Calculated properties

Zn6NPBi2 (Fm-3m) by PET-OMat-S (machine-learned potential) → mean atomic volume 18.9 Å3/atom
KCuC2N2 (R-3m) by PBEsol (remark: doubtful: two programs disagree under PBEsol) → mean atomic volume 22.2 Å3/atom
Pb3P2Se6 (P-3), +1% axial strain in the [1-100] direction by HSE06 → mean atomic volume 28.9 Å3/atom
PbGa2 (I4/mmm) by HSE06 → mean atomic volume 22.9 Å3/atom
RbAg2TlSe2 (P-3m1) by HSE06 → mean atomic volume 28.5 Å3/atom
Ta4Pd (I4/m) by EAM (force field) → mean atomic volume 17.9 Å3/atom
SrPbO3 (I4/mcm) by HSE06 → mean atomic volume 14.6 Å3/atom; vs experiment: SrPbO3 (Pnma): volume = 14.54 Å³/atom (diffraction)
CrV3P4 (Pm), under biaxial strain of +1% in the (001) plane by HSEsol → mean atomic volume 12.5 Å3/atom
MgCeNi2P2 (P-3m1) by PET-OMat-S (machine-learned potential) → mean atomic volume 15.6 Å3/atom
Sr2CaBi2 (Cmc21), +2% biaxial strain in the (001) plane by r2SCAN (remark: doubtful: it relaxed to a cell whose proportions differ from the given one's by over 8%) → mean atomic volume 39.4 Å3/atom
LaNbO4 (I41/amd) by SCAN → mean atomic volume 16.3 Å3/atom; vs experiment: LaNbO4 (C2/c): volume = 13.95 Å³/atom (diffraction)
GdC2 (C2/m) by PBEsol → mean atomic volume 13.2 Å3/atom
Ca2Au2Ag3 (C2/m) by PBEsol → mean atomic volume 21.1 Å3/atom
LiZrRhGe (F-43m) by HSE06 → mean atomic volume 14.9 Å3/atom
SrLaN (P4/nmm) by SevenNet-0 (machine-learned potential) (remark: doubtful: it relaxed to a cell whose proportions differ from the given one's by over 8%) → mean atomic volume 33.3 Å3/atom
Hf4Pt3Pd (Pm) by SevenNet-0 (machine-learned potential) → mean atomic volume 18.7 Å3/atom
rock salt CdS, at p = 2.5 GPa by r2SCAN → mean atomic volume 19.8 Å3/atom; vs experiment: CdS (F-43m) at ambient pressure: volume = 24.81 Å³/atom (diffraction)
Y2CoNi4Si3 (P-4m2) by r2SCAN → mean atomic volume 14.7 Å3/atom
Ag5PO4F2 (Amm2), -3% axial strain in the [100] direction by HSE06 → mean atomic volume 14.6 Å3/atom
NbMoSe4 (R3m) by r2SCAN+D3(BJ) → mean atomic volume 21.1 Å3/atom
NbOBrI2 (C2/m), at p = 1 GPa by vdW-DF-cx → mean atomic volume 26.8 Å3/atom
FeTe5 (Cmmm) by PBEsol → mean atomic volume 27.5 Å3/atom
C2N2O6S2 (C2/c), at 4.5 GPa by rVV10 (remark: doubtful: the cell isn't fully relaxed) → mean atomic volume 11.1 Å3/atom
MgPd6Ga (P4/mmm) by r2SCAN → mean atomic volume 15.0 Å3/atom
Cd5Hg3Se6Te2 (R3m) by r2SCAN → mean atomic volume 30.6 Å3/atom
Ta5Pd2 (I4/mmm), +3.6% axial strain in the [100] direction by EAM (force field) → mean atomic volume 17.6 Å3/atom
fluorite-type LaH2 (Fm-3m) by r2SCAN-L → mean atomic volume 14.9 Å3/atom; vs experiment: volume = 15.09 Å³/atom (diffraction)
Fe4MnGa5 (P4/mmm) by PBEsol → mean atomic volume 12.0 Å3/atom
NbF4 (I4/mmm), under biaxial strain of +3% in the (001) plane by LDA → mean atomic volume 12.4 Å3/atom
TiW2Al6 (C222) by r2SCAN → mean atomic volume 15.6 Å3/atom
chalcopyrite CdSnP2 (I-42d), -2% biaxial strain in the (100) plane by r2SCAN → mean atomic volume 25.0 Å3/atom
Na5PO4Te (P4/nmm) by HSEsol+SOC → mean atomic volume 18.6 Å3/atom